Calculated properties

Within SevenNet-l3i5 (machine-learned potential), NiCoPt₂ (No. 10) is found to have a shear modulus (Hill average) of 74.82 GPa, a Young's modulus (Hill average) of 203.8 GPa, a Poisson's ratio (Hill average) of 0.362, a longitudinal speed of sound in a polycrystal of 4.720 km/s, a transverse speed of sound in a polycrystal of 2.194 km/s and an elastic Debye temperature of 308.5 K.
WO₃ (No. 63) (-2% strain applied along the [100] axis) was studied in GGA-PBE, where its energy relative to the unstrained cell equals 2.650 meV/atom and its uniaxial stress, positive in tension equals -2.966 GPa.
As measured, In (I4/mmm) has a volume of 26.02 Å³/atom (diffraction). Within GGA-PBE, In (I4/mmm) is found to have a volume of 27.5 Å³/atom.
Within LDA, ZrSe₂ (No. 164) (+2% strain along the [11̄00] axis, no transverse cell relaxation) is found to have a lowest optical phonon at the zone centre (negative if imaginary) of 105.3 cm⁻¹.
rock-salt YbSe (Fm-3m) was studied in GGA-PBE (remark: doubtful; without LO-TO splitting), where its highest zone-center phonon frequency equals 126 cm-1.
Rh₆EuGeSi₃ (No. 187) was studied in PBE+U, where its volume equals 15.2 Å³/atom.
Within CHGNet 0.3.0 (machine-learned potential), 14H-SiC ((101̄0)-plane biaxial strain: +1.5%, cell clamped out of plane) is found to have an energy relative to the unstrained cell of 6.542 meV/atom and a mean in-plane stress, positive in tension of 5.992 GPa.
Within r²SCAN, Al₅Ag₂Ni (No. 25) (biaxially strained by +1.2% in the (001) plane) is found to have a calculated band gap of 0.00 eV.
Within PBEsol+D3(BJ), a two-dimensional crystal of InS (uniaxially strained in-plane by +0.8%, normal to a shortest lattice vector) is found to have an ionization energy of 6.23 eV.
NiRu (P4/mmm) was studied in GGA-PBEsol, where its volume equals 11.9 Å³/atom.
Ge2NPO (Cc) (+1.2% biaxial strain in the (001) plane) was studied in GGA-PBEsol, where its lattice constant a equals 9.608 Å, its lattice constant b equals 6.273 Å, its lattice constant c equals 5.594 Å, its density equals 4.091 g/cm³, its mean distance to the nearest neighbour equals 1.905 Å and its shortest distance from P to its first shell of neighbours equals 2.281 Å.
Within MACE-MPA-0 (machine-learned potential), SiCO4 (C2221) (-1.2% uniaxial strain along [001]) is found to have an energy relative to the unstrained cell of 0.411 meV/atom and a uniaxial stress, positive in tension of -1.032 GPa.
Within PET-MAD-S 1.6 (machine-learned potential), Ti3Nb2N5 (R-3m) (-1.2% biaxial strain in the (10-10) plane) is found to have a volume of 9.9 Å³/atom.
FeSbO₄ (No. 22) was studied in GGA-PBEsol (remark: doubtful: it includes the strain energy of another functional's geometry), where its formation energy equals -1.23 eV/atom.
Zr3TiSi4 (Pm) (-1% uniaxial strain along [010]) was studied in optB86b-vdW, where its density of states within about 0.2 eV of the Fermi level equals 0.297 states/eV per atom.
Within PET-OMAD-S (machine-learned potential), ordered PbS₀.₁₂₅Te₀.₈₇₅ (No. 47) is found to have a lowest optical phonon at the zone centre (negative if imaginary) of -30.96 cm⁻¹.
Within LDA, a sheet of Al5InTe3Se3 (+1% biaxial strain in its plane) is found to have a mean electron effective mass of 0.29 m_e.
Within PW91, a sheet of WS2 (remark: without LO-TO splitting) is found to have a highest zone-center phonon frequency of 424 cm-1.
Experimentally, unstrained InP (zinc blende, F-43m) has a highest zone-centre phonon of 302 cm⁻¹ (confocal micro-Raman). Within GFN1-xTB (tight binding), zinc-blende InP (F-43m) (-3% uniaxial strain along [110]) (remark: without LO-TO splitting) is found to have a highest zone-center phonon frequency of 341 cm-1.
Within HSE06@PBE, GaIn₂Se₂S (No. 8) (biaxially strained by +2.4% in the (100) plane) is found to have a calculated smallest direct gap of 1.178 eV.
Within rev-vdW-DF2, MoWS₃Se (No. 160) (biaxially strained by +3% in the (0001) plane) (remark: doubtful: the gap is so narrow that the bands may be crossed or inverted) is found to have a calculated smallest direct gap of 0.782 eV.
When NbBiO4 (P-1) at ambient pressure is measured, the volume is 13.55 Å³/atom (diffraction). NbBiO₄ (No. 65) (at a pressure of 8 GPa) was studied in MACE-MPA-0+D3(BJ) (machine-learned potential), where its volume equals 13.8 Å³/atom.
In the lab, Cs2AgBiBr6 (Fm-3m) shows a = 11.25 Å (cubic double perovskite, powder X-ray diffraction). Within GGA-PBEsol, Cs2AgBiBr6 (Fm-3m) is found to have a lattice constant a of 11.19 Å, a density of 5.038 g/cm³, a mean distance to the nearest neighbour of 3.002 Å, a shortest distance from Cs to its first shell of neighbours of 3.956 Å and a longest distance from Cs to its first shell of neighbours of 3.956 Å.
Experimentally, unstrained MgSiO3 (enstatite, Pbca) has a band gap of 8.8 eV (300 K, normal-incidence specular reflectance). high-temperature clinoenstatite (MgSiO3) (C2/c) (-2% uniaxial strain along [001]) was studied in SCAN, where its calculated band gap equals 5.12 eV.
Within MACE-MPA-0 (machine-learned potential), Ru₃O₈ (No. 65) (remark: without LO-TO splitting) is found to have a highest zone-center phonon frequency of 740 cm-1.
Within r²SCAN, CdBe₃S₂Te₂ (No. 160) (lattice parameters set to Be₃ZnS₂Te₂ values) is found to have a calculated band gap of 1.98 eV.
Within MACE-MPA-0 (machine-learned potential), Zn₂CuMgO₄ (No. 6) is found to have a bulk modulus of 122 GPa.
ordered Ga₀.₅Al₀.₅N (No. 156) (+0.5% strain applied along the [11̄00] axis) was studied in PW91, where its calculated band gap equals 2.89 eV.
A two-dimensional crystal of MoSnTe₄ was studied in GGA-PBE (remark: doubtful), where its work function equals 4.42 eV.
Within GGA-PBE, rhombohedral FeLaO₃ (No. 167) (at a pressure of 4 GPa) (remark: doubtful) is found to have a mean electron effective mass of 1.69 m_e.
Within GGA-PBE, AuPd₂ (No. 63) (at a pressure of 4 GPa) is found to have a density of states within about 0.2 eV of the Fermi level of 1.205 states/eV per atom.
ordered Ta₀.₄Nb₀.₆C (No. 187) was studied in GGA-PBEsol, where its density of states within about 0.2 eV of the Fermi level equals 0.795 states/eV per atom.